TM predicts that the (010) monoclinic Ti2Te3 surface [C2/m] (3.7 Å film) (remark: doubtful: it includes the strain energy of another functional's geometry) has a γ_surf of 0.63 J m⁻².
PBEsol gives a neutral Na vacancy (site 1 of 2) in KNa2YI6 [R3] (30-atom cell, from the pure elements) a formation energy of 3.41 eV.
HISS+SOC gives orthorhombic CuGe2As3 [Imm2] a density of states within about 0.2 eV of the Fermi energy of 0.031 states/eV per atom.
PET-MAD-S 1.6 (machine-learned potential) gives tetragonal TaB2 [I4_1/amd] (remark: without LO-TO splitting) an ω_max(Γ) of 815 cm-1.
r2SCAN gives the (010) orthorhombic Sr2ZrO4 surface [Pbam] (15.3 Å film) a conduction band minimum below the vacuum level of 0.98 eV.
PBEsol+DMFT gives a neutral O vacancy in LuVNO [P4/mmm] (32-atom cell) a largest persistent d-electron local moment in the paramagnet of 2.835 Bohr magnetons and a maximum short-time (τ = 0) d-shell moment of 2.975 Bohr magnetons.
PBEsol gives monoclinic Sc2Cu4Ni2Ge [C2/m] a ΔHf of -0.35 eV/atom.
r2SCAN predicts that RbCrI3 [C2/m] has a net magnetization of 0.80 Bohr magnetons per atom.
r2SCAN predicts that a Ge_As center (next to 4 In) in monoclinic ordered In0.6Ga0.4As0.4Sb0.6 [C2] (1 in 6) has a substitution energy of 1.14 eV.
r2SCAN predicts that the (100) monoclinic H2V2O5 surface [C2/m] (17.9 Å film) has a film thickness (nucleus to nucleus) of 16.48 Å and a shortest interatomic contact of 1.000 Å.
PBEsol gives a V_B× center (site 2 of 2) in huntite-type LaFe3B4O12 (40-atom cell) (remark: not the ground state) a total spin moment ms of the cell of 27 Bohr magnetons and a maximum local spin moment of 3.927 Bohr magnetons.
HISS predicts that the (010) orthorhombic Cd3Se2Te surface [Imm2] (6.6 Å film) has a conduction band minimum below the vacuum level of 3.68 eV.
AM05 gives the (010) monoclinic BaLaCuS3 surface [P2_1/m] (4.1 Å film) a calculated VBM–CBM gap of 2.17 eV.
PBEsol+DMFT gives the (110) tetragonal MnCu3Al4 surface [P4/mmm] (6.2 Å film) a largest persistent d-electron local moment in the paramagnet of 3.358 Bohr magnetons and a maximum short-time (τ = 0) d-shell moment of 3.517 Bohr magnetons.
r2SCAN gives monoclinic NbSn2TeS3Se2 [Cm] (remark: doubtful: it includes the strain energy of another functional's geometry) a ΔHf of -0.56 eV/atom.
HISS predicts that Li substituting for Zn (site 1 of 2) in Ti12AgZn3 [P4/mmm] (1 in 6) has a density of states within about 0.4 eV of the Fermi energy of 0.833 states/eV per atom.
HSE06 gives monoclinic Pd3Te4 [C2/m] a ΔHf of -0.44 eV/atom.
PBEsol gives the (10-10) hexagonal La3Pd2CuAl3 surface [P-62m] (12.5 Å film) a density of states within about 0.2 eV of the Fermi energy of 0.726 states/eV per atom.
PBEsol gives a Pd_i× center in tetragonal PdAu6 [P4/mmm] (28-atom cell, Au-rich) a formation energy of -0.98 eV.
PET-OMat-S (machine-learned potential) predicts that Au substituting for Sn in BaSn3O4 [P-62c] (1 in 12) has a substitution energy of 3.03 eV.
SevenNet-l3i5 (machine-learned potential) predicts that cubic TaO [Pm-3m] has a volume per atom of 12.6 A^3/atom. Experimentally, TaO (Fm-3m) has a volume of 10.81 Å³/atom (diffraction).
HISS predicts that a thin (110)-oriented layer of MgSc3Ir2 (about 9 Å thick (on the ordered crystal's own axes), with Rh for the outermost Ir) has a calculated VBM–CBM gap of 0.00 eV.
r2SCAN gives a neutral Nb-on-Co antisite (next to 4 Co, 2 Cr and 6 Nb) in NbCrCo [Amm2] (36-atom cell) a density of states within about 0.4 eV of the Fermi energy of 1.135 states/eV per atom.
r2SCAN gives cubic ordered Cs0.75Rb0.25PbBr3 [Im-3m] a hole effective mass mh* harmonically averaged over directions of 0.175 m0.